Within SevenNet-0 (machine-learned potential), W₆Ta (C2/m, No. 12) is found to have a cell volume per atom of 16 Å³/atom. CdHgTe2 (P3m1) was studied in Stillinger-Weber (force field), where its cell volume per atom equals 34 Å³/atom. Within DFT-PBEsol, TaTiC₂ (P2/m, No. 10) is found to have a cell volume per atom of 10 Å³/atom. Within PET-OMAD-S (machine-learned potential), GaInPSb (R3m, No. 160) is found to have a cell volume per atom of 27 Å³/atom. 2H-ZnS was studied in PET-OMat-S (machine-learned potential), where its cell volume per atom equals 20 Å³/atom. Measurements on it find a volume of 19.81 Å³/atom (diffraction). Ta₂WTiGe₄Si₄ (C222, No. 21) was studied in PET-OMAD-S (machine-learned potential), where its cell volume per atom equals 15 Å³/atom. Within SCC-DFTB (tight binding), 4H hexagonal Ag is found to have a cell volume per atom of 19 Å³/atom. In the lab, it shows a volume of 18.04 Å³/atom (diffraction). Si₃C₂Ge (Imm2, No. 44) was studied in PET-OMAD-S (machine-learned potential), where its cell volume per atom equals 13 Å³/atom. Within PW91, Sr₃Ca (Pm3̄m, No. 221) is found to have a cell volume per atom of 47 Å³/atom. Within DFT-PBEsol, Ga₂AlIn₂As₅ (P1, No. 1) is found to have a cell volume per atom of 25 Å³/atom. Within Stillinger-Weber (force field), CdZnSe2 (R3m) is found to have a cell volume per atom of 25 Å³/atom. Within r2SCAN+rVV10, AlB₅N₆ (P6̄2m, No. 189) is found to have a cell volume per atom of 9 Å³/atom. Within PBE+D3(BJ), Hf₃S₄Se₂ (C2/m, No. 12) is found to have a cell volume per atom of 23 Å³/atom. Within DFT-PBEsol, AuRbI₂Br (P1̄, No. 2) is found to have a cell volume per atom of 37 Å³/atom. Al₂AsP (Cm, No. 8) was studied in GFN1-xTB (tight binding), where its cell volume per atom equals 21 Å³/atom. Fe₆LiGe₄ (R3̄m, No. 166) was studied in DFT-PBEsol, where its cell volume per atom equals 12 Å³/atom. In experiments on it, the volume is 13.13 Å³/atom (diffraction). GaSc₃O₆ (R3, No. 146) was studied in MACE-MPA-0 (machine-learned potential), where its cell volume per atom equals 11 Å³/atom. Zr2SiGeO8 (I-4) was studied in rev-vdW-DF2, where its cell volume per atom equals 10 Å³/atom. Ba2H3NO6 (P-62m) was studied in PBE+D3(BJ), where its cell volume per atom equals 13 Å³/atom. In the lab, it shows a volume of 13.09 Å³/atom (150 K, diffraction). Within WC, fluorite-type LaH2 (Fm-3m) is found to have a cell volume per atom of 15 Å³/atom. As measured, it has a volume of 15.17 Å³/atom (diffraction). Within PET-OMat-S (machine-learned potential), MgZnTe2 (P3m1) is found to have a cell volume per atom of 32 Å³/atom. Al₂AsSb (P4̄m2, No. 115) was studied in PET-MAD-S 1.6 (machine-learned potential), where its cell volume per atom equals 26 Å³/atom. Within DFT-r2SCAN, Ga₂InAlSb₄ (P4̄2m, No. 111) is found to have a cell volume per atom of 31 Å³/atom. Cu₃InO₂ (R3̄m, No. 166) was studied in WC, where its cell volume per atom equals 16 Å³/atom. α-quartz SiO₂ (P3₂21, No. 154) was studied in non-SCC DFTB (tight binding), where its cell volume per atom equals 12 Å³/atom. Measurements on it find a volume of 12.56 Å³/atom (diffraction). HfSn2SSe5 (Cm) was studied in PBE+D3(BJ), where its cell volume per atom equals 25 Å³/atom. Within DFT-PBE, rutile VO₂ is found to have a cell volume per atom of 10 Å³/atom. Measurements on it find a volume of 9.77 Å³/atom (diffraction). NbCsF₆ (R3̄, No. 148) was studied in DFT-PBEsol, where its cell volume per atom equals 19 Å³/atom. As measured, it has a volume of 18.22 Å³/atom (diffraction). Within DFT-PBE, NiSi2 (Fm-3m) is found to have a cell volume per atom of 13 Å³/atom. Experiment gives it a volume of 13.17 Å³/atom (diffraction). Within SevenNet-l3i5 (machine-learned potential), TiVO4 (Cmmm) is found to have a cell volume per atom of 11 Å³/atom. Within DFT-r2SCAN, HgK₄P₂ (R3̄m, No. 166) is found to have a cell volume per atom of 36 Å³/atom. Experiment gives it a volume of 35.78 Å³/atom (diffraction). Within PET-OMat-S+D3(BJ) (machine-learned potential), WMoCa₂O₈ (I4̄, No. 82) is found to have a cell volume per atom of 13 Å³/atom.